Within WC, MoAl5 (space group P6322) is found to have a D(E) averaged from about 0.4 eV below to about 0.4 eV above E_F of 0.192 states/eV per atom. ordered Cd₀.₅Zn₀.₅S₀.₇₅Se₀.₂₅ (space group #160) (-1.5% uniaxial strain along [0001]) was studied in DFT (PBEsol), where its theoretical minimum direct band gap equals 0.529 eV. Ag3AuCl4 (space group P-43m) was studied in PBEsol+U, where its theoretical band gap equals 0.51 eV. Within DFT (PBEsol), CoMn₂O₃ (space group #71) (-1.6% biaxial strain in the (001) plane) is found to have a D(E) averaged from about 0.2 eV below to about 0.2 eV above E_F of 0.561 states/eV per atom, a spin polarization around the Fermi energy of 4.10 %, a maximum atom-resolved spin moment of 4.021 Bohr magnetons, a strain energy per atom of 3.466 meV per atom and an average of the two in-plane principal stresses (tension taken as positive) of -3.354 GPa. Within DFT (PBEsol), YIn2Cu3O6 (space group C2/m) (+2.4% uniaxial strain along [001]) is found to have a V/N of 14.2 A^3/atom. Within DFT (PBEsol), CoCu3Al8 (space group C2) (+1.5% biaxial strain in the (001) plane) is found to have a V/N of 14.3 A^3/atom. Within PBE+D3(BJ), P₂PbSi (space group #156) (-1% biaxial strain in the (0001) plane) (remark: doubtful: the gap is so narrow that the bands may be crossed or inverted) is found to have a theoretical band gap of 0.03 eV. Within MACE-MPA-0 (machine-learned potential), AuC₂InMn₆ (space group #123) is found to have a V/N of 12.6 A^3/atom. An atomically thin sheet of AlBSb₂ was studied in PBE0@PBE, where its theoretical minimum direct band gap equals 2.117 eV. HfSiO4 (space group Cmmm) was studied in DFT-LDA, where its V/N equals 9.9 A^3/atom. Experimentally, HfSiO4 (I41/amd) has a volume of 10.73 Å³/atom (diffraction). Within r2SCAN meta-GGA, Cu₃S₂Se₂V (space group #35) (+2.4% biaxial strain in the (010) plane) is found to have a V/N of 21.2 A^3/atom. O₈P₄Zr₇ (space group #2) (+1% uniaxial strain along [010]) was studied in DFT (PBEsol), where its V/N equals 15.8 A^3/atom. Ga₂LuPd (space group #65) was studied in PET-OMAD-S (machine-learned potential) (remark: doubtful: it relaxed to a cell whose proportions differ from the given one's by over 8%), where its formation enthalpy equals -0.67 eV per atom. CN₄Ta₂V₃ (space group #8) (on the lattice of Ta2Nb3CN4) was studied in PBE+rVV10L, where its D(E) averaged from about 0.2 eV below to about 0.2 eV above E_F equals 0.517 states/eV per atom. Ba4Ta2O9 (space group P63/m) (+2.4% biaxial strain in the (0001) plane, other dimensions held) was studied in DFT (PBEsol), where its average nearest-neighbor distance equals 2.162 angstrom and its longest center-to-vertex distance in the Ba coordination polyhedron equals 3.476 angstrom. Al₃Ti (space group #123) was studied in DFT (PBE), where its D(E) averaged from about 0.2 eV below to about 0.2 eV above E_F equals 0.771 states/eV per atom and its avg. Fermi velocity v_F equals 4.073 10⁵ m/s.